Computed values

Q: What does a photodiode's simulation (drift-diffusion, with HSE06's gap and AMSET on r2SCAN's bands) give for As2SO8 in Cc (wavelength: 266, thickness: 1200, diameter: 40, bias: 3, gap: HSE06, bands: semilocal)?
A: The photodiode bandwidth is 4.58 GHz, the quantum efficiency at 266 nm is 100 %, the bandwidth-efficiency product is 4.58 GHz and the saturation current density is 667.3 A/cm².

Q: What does perturbation theory (r2SCAN) give for sulvanite-type Cu₃VSe₄ (temperature: 300, bands: hse06, carriers: electrons, doping: 19)?
A: The electronic permittivity, as AMSET was given it is 7.7.

Task: estimate the derived from AMSET without the carriers' screening of phonons (r2SCAN's bands fitted to HSE06's, with spin-orbit coupling), and from the phonons' Boltzmann equation (r2SCAN+rVV10) result for Rb₂PtSe₂ in Immm (temperature: 300).
Answer: peak figure of merit with electrons at 600 K for the lattice scaled from 300 K 0.45

Task: estimate the AMSET without the carriers' screening of phonons (r2SCAN's bands fitted to HSE06's, with spin-orbit coupling) result for NaMo2O4 in P-1 (temperature: 900, bands: hse06, carriers: electrons, doping: 19).
Answer: mobility of electrons at 900 K by AMSET 3 cm²/(V s), mobility of electrons at 900 K by AMSET along the second-best axis 0.0 cm²/(V s), share of polar phonons in the pure crystal's scattering of electrons at 900 K 98 %, rate at which polar phonons scatter electrons in the pure crystal at 900 K 670.7 per ps, mobility with 10¹⁹ electrons per cm³ at 900 K by AMSET 3 cm²/(V s) and conductivity with 10¹⁹ electrons per cm³ at 900 K by AMSET 7 S/cm

Task: estimate the HSE06+D3 result for (As2)(As4S4) in P-4m2.
Answer: formation energy 0.18 eV per atom

Task: estimate the r2SCAN+rVV10 result for KTaSe₃ in P6₃/mmc.
Answer: volume 27.1 Å³ per atom

Q: What does DFT (r2SCAN) give for BaAl4 in I4/mmm?
A: The volume is 23.6 Å³ per atom.

Q: What does DFT (r2SCAN) give for Sc3Os3Ge2Si in P-62m?
A: The volume is 15.7 Å³ per atom.

Task: estimate the DFT (r2SCAN) result for Zn₂ZrTiN₄ in Pc.
Answer: formation energy -1.06 eV per atom

Task: estimate the r2SCAN+rVV10 result for hexagonal GeSb₂Te₄.
Answer: formation energy -0.10 eV per atom
Experiment gives it a formation enthalpy of -79.14 kJ/mol (layered tetradymite-like, 298 K, silver-saturated, extrapolated from 455-505 K, EMF of galvanic cells).

Task: estimate the a learned potential, on a structure that the potential relaxed and DFT didn't result for Mg₂Nb₃N₄ in R3m.
Answer: volume by a learned potential, on a structure that it relaxed and DFT didn't 11.59 Å³ per atom, formation energy by a learned potential, on a structure that it relaxed and DFT didn't -1.082 eV per atom and energy above rivals by a learned potential, on a structure that it relaxed and DFT didn't 89 meV per atom

Task: estimate the Boltzmann equation in PET-MAD, on a structure that the potential relaxed and DFT didn't result for Sn₃TeSe₂ in P2₁/c (temperature: 300).
Answer: mean lattice thermal conductivity at 300 K by the Boltzmann equation in a learned potential 1.05 W/(m K), lattice thermal conductivity in its best direction at 300 K by the Boltzmann equation in a learned potential 1.62 W/(m K), lattice thermal conductivity in its worst direction at 300 K by the Boltzmann equation in a learned potential 0.44 W/(m K), ratio of the best direction's lattice thermal conductivity to the worst's at 300 K by the Boltzmann equation in a learned potential 3.66, mean lattice thermal conductivity with one isotope of each element at 300 K by the Boltzmann equation in a learned potential 1.07 W/(m K) and mean width of the phonons, as a share of their frequency, at 300 K by the Boltzmann equation in a learned potential 1.79 %

Task: estimate the r2SCAN, from the optical spectrum result for BaGaN in P4/nmm.
Answer: plasma energy of the free electrons 2.44 eV

Q: What does r2SCAN+rVV10 give for 2H-MoTe₂ in P6₃/mmc?
A: The bulk modulus is 40 GPa.
Measurements on it find a bulk modulus of 39.41 GPa (powder, synchrotron X-ray diffraction in a diamond anvil cell).

Task: estimate the the bands' velocities (r2SCAN, with PBEsol's spin-orbit correction) result for 211 MAX phase Hf₂AlC.
Answer: plasma energy in r2SCAN 4.22 eV

Q: What does DFT (r2SCAN) give for Fe3Co3Ni2 in R-3m?
A: The bulk modulus is 196 GPa.